{"formula": "AgO7S2Ta", "sg": "Cmcm", "xc": "vdW-DF2", "remark": "doubtful: it includes the strain energy of another functional's geometry", "heat of formation [eV/atom]": -1.68}
{"formula": "defect chalcopyrite Ga2MnSe4", "case": "+1% uniaxial strain along [001], other dimensions held", "xc": "DFT (PBEsol)", "net magnetic moment μ [μB/atom]": 0.71}
{"formula": "NaRuS2", "sg": "P-3m1", "xc": "r2SCAN meta-GGA", "DOS within ~0.2 eV of EF [states/eV per atom]": 1.037, "Fermi-surface average of vF [10⁵ m/s]": 1.931, "G_VRH [GPa]": 34.32, "VRH Young's modulus [GPa]": 89.32, "elastic stiffness constant C11 [GPa]": 138.5, "elastic stiffness constant C12 [GPa]": 76.21}
{"formula": "Sb3Sn", "sg": "I4/mmm", "xc": "r2SCAN meta-GGA", "bulk modulus K [GPa]": 60}
{"formula": "Hf2Zr2CrN5", "sg": "Immm", "case": "no spin", "xc": "r2SCAN meta-GGA", "DOS within ~0.4 eV of EF [states/eV per atom]": 0.487, "E − E(FM start) [meV per Cr atom]": 1074}
{"formula": "BaBr6LaNa", "sg": "P3", "case": "+1% biaxial strain in the (0001) plane", "xc": "TASK", "remark": "doubtful", "reciprocal of the direction-averaged inverse hole effective mass [m₀]": 2.079}
{"formula": "AuCa2GaSe4", "sg": "I-42m", "xc": "PET-MAD-S 1.6 (machine-learned potential)", "lowest Γ-point phonon frequency excluding acoustic modes (imaginary reported as negative) [1/cm]": -41.71}
{"formula": "Al4CoIr2", "sg": "P4/mmm", "xc": "WC", "net magnetic moment μ [μB/atom]": 0.07}
{"formula": "Ag2Al2CoCuTi2", "sg": "P-4m2", "xc": "r2SCAN meta-GGA", "remark": "doubtful; without LO-TO splitting", "highest Γ-point phonon frequency [1/cm]": 297}
{"formula": "Ba2InSbO6", "sg": "P4/mmm", "xc": "r²SCAN-L", "cell volume per atom [Å3/atom]": 14.6}
{"formula": "CoMnV6", "sg": "Cmmm", "case": "-0.75% biaxial strain in the (010) plane", "xc": "r²SCAN+rVV10", "DOS within ~0.4 eV of EF [states/eV per atom]": 0.821, "strain-induced change in total energy [meV atom⁻¹]": 1.983, "mean in-plane stress σ∥ (positive = tensile) [GPa]": -3.513}
{"formula": "BiIn2O6Sc", "sg": "P-6m2", "xc": "SevenNet-l3i5 (machine-learned potential)", "remark": "without LO-TO splitting", "highest Γ-point phonon frequency [1/cm]": 571}
{"formula": "Al2MgPt5", "sg": "I4/mmm", "xc": "DFT (PBEsol)", "DOS within ~0.2 eV of EF [states/eV per atom]": 0.325}
{"formula": "As4B5Sb", "sg": "R3m", "xc": "SevenNet-l3i5 (machine-learned potential)", "cell volume per atom [Å3/atom]": 14.7}
{"formula": "Bi2Pb2O7", "sg": "Fd-3m", "xc": "r2SCAN meta-GGA", "heat of formation [eV/atom]": -1.15}
{"formula": "GdNiO2", "sg": "R-3m", "xc": "MACE-MPA-0 (machine-learned potential)", "elastic stiffness constant C44 [GPa]": 39.32, "ν_VRH": 0.316, "aggregate compressional wave velocity VP [km/s]": 5.434, "transverse wave speed cT in a polycrystalline solid [km/s]": 2.817, "Debye temperature from elastic wave velocities [K]": 364.1}
{"formula": "CoNi4Pd2", "sg": "R3m", "xc": "SOGGA", "net magnetic moment μ [μB/atom]": 0.70}
{"formula": "Sn5Si3Ge2", "sg": "Cm", "xc": "r²SCAN+rVV10", "calculated bandgap energy [eV]": 0.00}
{"formula": "RuTi7", "sg": "I4/mmm", "xc": "DFT (PBEsol)", "lowest Γ-point phonon frequency excluding acoustic modes (imaginary reported as negative) [1/cm]": 91.93}
{"formula": "CGe10Si", "sg": "Cm", "xc": "DFT (PBEsol)", "DOS within ~0.4 eV of EF [states/eV per atom]": 0.117}
{"formula": "Rn", "sg": "P63/mmc", "xc": "HSE06+D3", "calculated Eg^dir [eV]": 6.071, "reciprocal of the direction-averaged inverse hole effective mass [m₀]": 1.697}
{"formula": "GaMnPd2", "sg": "I4/mmm", "xc": "MACE-MPA-0 (machine-learned potential)", "G_VRH [GPa]": 43.88, "VRH Young's modulus [GPa]": 119.4, "elastic stiffness constant C11 [GPa]": 189.1, "elastic stiffness constant C12 [GPa]": 102.3, "elastic stiffness constant C13 [GPa]": 135.4, "elastic stiffness constant C33 [GPa]": 163.9}
{"formula": "C8H6O2", "sg": "P21/c", "xc": "r²SCAN+D3(BJ)", "calculated Eg^dir [eV]": 2.947}
{"formula": "C22H12S4", "sg": "P-1", "case": "at 2 GPa", "xc": "RS-DDH", "calculated bandgap energy [eV]": 2.62}
{"formula": "MoSe2", "sg": "P42/mnm", "xc": "DFT-LDA", "DOS within ~0.2 eV of EF [states/eV per atom]": 0.751}
{"formula": "Cs4K2PSb", "sg": "P-6m2", "xc": "r²SCAN0", "calculated Eg^dir [eV]": 1.641}
{"formula": "CoNi6Si7", "sg": "P4/mmm", "case": "on the lattice of Ru6CoSi7", "xc": "r2SCAN meta-GGA", "DOS within ~0.4 eV of EF [states/eV per atom]": 0.427}
{"formula": "As2C2F12N2Te4", "sg": "P21/c", "xc": "DSH", "calculated Eg^dir [eV]": 3.239}
{"formula": "Co3CuAl3", "sg": "R3m", "xc": "GAM", "DOS within ~0.2 eV of EF [states/eV per atom]": 0.692, "spin polarisation in the vicinity of the Fermi level [%]": -54.59, "largest on-site spin moment [μB]": 1.894}
{"formula": "HgInLaSe3", "sg": "Cmcm", "xc": "WC", "cell volume per atom [Å3/atom]": 28.4}
{"formula": "Mg2Ga2S5", "sg": "P-3m1", "case": "+1% biaxial strain in the (0001) plane", "xc": "BEEF-vdW", "strain-induced change in total energy [meV atom⁻¹]": 1.587, "mean in-plane stress σ∥ (positive = tensile) [GPa]": 1.314}
{"formula": "SrCuO2", "sg": "Cmmm", "xc": "r2SCAN meta-GGA", "remark": "without LO-TO splitting", "highest Γ-point phonon frequency [1/cm]": 540, "experiment": "SrCuO2 (Cmcm): highest zone-centre phonon = 580 cm⁻¹ (single crystal, polarized far-infrared reflectivity fit)"}